At the r2SCAN level, NaInSe2 [R-3m, #166] shows a ΔHf of -1.0 eV atom⁻¹.
At the r2SCAN level, eitelite Na2Mg(CO3)2 shows a calculated energy gap of 5.3 eV.
At the HSE06 level, lithium metagermanate (Li2GeO3) [Cmc21, #36] shows a calculated Eg^dir of 5.78 eV, a calculated Eg (with SOC) of 5.71 eV, a density of 3.50 g/cm³ and a formation energy with respect to competing phases of -37 meV atom⁻¹. Measurements on it find an optical gap of 6.0 eV and a density of 3.53 g/cm³ (orthorhombic).
According to r2SCAN, BaZnAl3 [I4mm, #107] has an incompressibility of 55 GPa.
At the G0W0 with spin-orbit coupling level, TlLaSe2 [R-3m] shows a calculated energy gap of 2.4 eV.
At the r2SCAN+rVV10 level, lithium hexafluorosilicate (Li2SiF6) [P321, #150] shows a mean atomic volume of 9 A^3/atom.
According to PBEsol with the coupling to phonons, L10 TiGa [P4/mmm] has a linear specific heat coefficient of 4.29 mJ/(mol K²).
At the HSE06 level, AgMg2InS4 [Pmn21, #31] shows a calculated energy gap of 2.9 eV.
According to G0W0 with spin-orbit coupling, KZnAs [P63/mmc] has a calculated energy gap of 1.4 eV.
According to HSE06, cesium zirconate (Cs2ZrO3) [Cmcm, #63] (remark: without LO-TO splitting) has a maximum zone-center phonon frequency (no LO-TO splitting) of 713 cm-1.
According to r2SCAN+rVV10, K4BeP2 [R-3m] has a lattice thermal conductivity along the least conductive direction at 300 K (BTE, r2SCAN) of 1.53 W/mK, an average phonon broadening relative to mode frequency at 300 K from the BTE with the r2SCAN functional of 4.0 %, a highest-to-lowest directional ratio of lattice thermal conductivity κl at 300 K obtained by solving the BTE with r2SCAN force constants of 1.14, a phonon mean free path at 50% cumulative lattice thermal conductivity at 300 K (BTE, r2SCAN) of 14.3 nm, a lattice contribution to the thermal conductivity at 300 K (directional average, single isotope per element, r2SCAN + BTE) of 1.68 W/mK and a LTC in the direction of easiest heat flow at 300 K from the phonon Boltzmann equation at the r2SCAN level of 1.75 W/mK.
According to r2SCAN, CsScO2 [Fd-3m, #227] has a ΔHf of -2.9 eV atom⁻¹.